C5H10Cl2CuN4 (P-1): calculated and measured properties

### Volume
| source | value | notes |
|---|---|---|
| r2SCAN+rVV10 | 10.7 Å³/atom | calculated |
| experiment | 11.46 Å³/atom | 293 K, diffraction |